First-principles data

formula & space group & system & method & remark & result & measured \\
\hline
UCoSb2 & P4/nmm & - & PBEsol & not the ground state; without LO-TO splitting & top zone-centre optical mode 207 1/cm & - \\
TaCoNi2 & Amm2 & -1.5% biaxial strain in the (001) plane & CHGNet 0.3.0 (machine-learned potential) & - & V/N 12 Å^3/atom & - \\
Cl & #64 & - & LDA & - & V/N 22 Å^3/atom & volume 27.53 Å³/atom (22 K, diffraction) \\
F$_{2}$OTi & #65 & on the lattice of NbOF2 & MS0 & - & calculated band gap E$_{g}$ 2.2 eV & unstrained F2OTi (cubic, Pm-3m): band gap 2.97 eV (powder, UV-Vis diffuse reflectance) \\
Mg3PtAu2 & P4/mmm & - & PBEsol & - & length of lattice vector a 3.174 Å; lattice parameter c 9.881 Å; density ρ 11.04 g cm⁻³; average nearest-neighbor distance 2.768 Å & - \\
CuPRu & #216 & - & MS1 & - & V/N 13 Å^3/atom & - \\
K2NiF4-type Ca2GeO4 & I4/mmm & +1.5% biaxial strain in the (001) plane, other dimensions held & PBEsol & - & CBM effective mass 0.42 mₑ & - \\
BeCd$_{3}$S$_{3}$Te & #38 & on the lattice of BeHg3TeS3 & PBEsol0 & - & energy at which optical absorption first reaches 10 per micrometre 3.948 eV; reflectance at 589 nm 17.23 %; 589 nm refractive index 2.420; extinction coefficient κ (λ = 589 nm) 0.000; 193 nm refractive index 2.629; extinction coefficient κ (λ = 193 nm) 1.356 & - \\
CoTe & I-4m2 & - & HSE06 & - & density of states N(E) averaged over approximately E$_{F}$ ± 0.4 eV 0.951 states/eV per atom & - \\
CdCs$_{2}$F$_{6}$Zn & #225 & - & PBEsol & without LO-TO splitting & top zone-centre optical mode 449 1/cm & - \\
Al$_{2}$Pd & #225 & at 16 GPa & HISS+SOC & - & V/N 15 Å^3/atom & - \\
F$_{6}$HgMo & #166 & - & PET-MAD-S 1.6 (machine-learned potential) & doubtful: it includes the strain energy of another functional's geometry & E$_{f}$ -2.3 eV/atom & - \\
Mn$_{5}$Sc$_{4}$W & #123 & spins alternating (100) planes & HSE06 & - & density of states N(E) averaged over approximately E$_{F}$ ± 0.4 eV 0.423 states/eV per atom; maximum local spin moment 3.967 Bohr magnetons & - \\
MgPbSnTe3 & P3m1 & -1.5% uniaxial strain along [0001] & rSCAN & - & calculated direct gap E$_{g}$,dir 0.748 eV & - \\
C$_{14}$H$_{10}$N$_{4}$Te$_{4}$ & #2 & at 1 GPa & rVV10 & - & density of states N(E) averaged over approximately E$_{F}$ ± 0.4 eV 0.127 states/eV per atom & - \\
In$_{4}$NP$_{2}$Sb & #156 & - & PET-OMat-S (machine-learned potential) & without LO-TO splitting & top zone-centre optical mode 477 1/cm & - \\
Ga6AlInAs7Sb & Cm & - & LAK & - & hole effective mass (harmonic mean over directions) 0.186 mₑ & - \\
MoS$_{4}$Se$_{2}$Sn$_{2}$ & #12 & -2% biaxial strain in the (001) plane & r²SCAN+rVV10 & - & maximum first-shell bond length around selenium 2.666 Å; (001) out-of-plane strain 1.937 % & - \\
Fe$_{2}$PdPtTe$_{8}$ & #12 & +2% biaxial strain in the (001) plane & LDA & - & calculated band gap E$_{g}$ 0.0 eV & - \\
AgClH$_{2}$O & #51 & - & MGGAC & - & energy at which optical absorption first reaches 10 per micrometre 4.783 eV; reflectance at 589 nm 8.114 %; 589 nm refractive index 1.797; extinction coefficient κ (λ = 589 nm) 0.000; 193 nm refractive index 1.928; extinction coefficient κ (λ = 193 nm) 0.506 & - \\
AuMn$_{2}$RuSb$_{2}$ & #115 & - & MACE-MPA-0 (machine-learned potential) & - & V/N 20 Å^3/atom & - \\
NiPd7B4 & Cm & -2.4% uniaxial strain along [001] & PBEsol & - & V/N 12 Å^3/atom & - \\
Li$_{3}$PSe$_{4}$ & #31 & - & PET-OMAD-S (machine-learned potential) & - & E$_{f}$ -0.8 eV/atom & - \\
Co3Ni3Ge2Si4 & Pm & +3.38% shear strain between [100] and [010] & PBEsol & - & density of states N(E) averaged over approximately E$_{F}$ ± 0.4 eV 0.534 states/eV per atom; E(ε) − E(0) 5.004 meV atom⁻¹; shear stress component 4.086 GPa & - \\
CuRhSn$_{3}$ & #107 & - & r2SCAN & - & V/N 20 Å^3/atom & - \\
Pt$_{5}$Si$_{2}$Y$_{2}$ & #123 & - & HSEsol & - & calculated band gap E$_{g}$ 0.0 eV & - \\
CuGa$_{2}$PS$_{2}$ & #119 & +4.5% uniaxial strain along [001] & HSE06 & - & length of lattice vector a 3.738 Å; lattice parameter c 16.99 Å; density ρ 4.170 g cm⁻³; average nearest-neighbor distance 2.337 Å; shortest S–X distance (X in the first shell) 2.329 Å; maximum first-shell bond length around sulfur 2.355 Å & - \\
Au$_{2}$Nb & #191 & +3% biaxial strain in the (0001) plane, other dimensions held & HSE06 & - & density of states N(E) averaged over approximately E$_{F}$ ± 0.2 eV 0.209 states/eV per atom & - \\
CaCoP$_{2}$Rh & #119 & at 16 GPa & PBEsol+DMFT & - & highest long-lived on-site d-electron moment in the paramagnetic (PM) phase 0.301 Bohr magnetons; max. d-shell μ$_{inst}$ 1.373 Bohr magnetons; ratio of the quasiparticle effective mass to the band mass 1.338 & - \\
Cs$_{2}$Cu$_{2}$SnTe$_{4}$ & #21 & - & B1WC & - & calculated direct gap E$_{g}$,dir 0.867 eV & - \\
Ag2GaBiGeO6 & C2 & - & HSE06 & - & calculated band gap E$_{g}$ 3.5 eV & - \\
KBaP & F-43m & +2.4% biaxial strain in the (110) plane, other dimensions held & r2SCAN & - & E(ε) − E(0) 7.072 meV atom⁻¹; average in-plane normal stress (+ tensile, − compressive) 1.306 GPa & - \\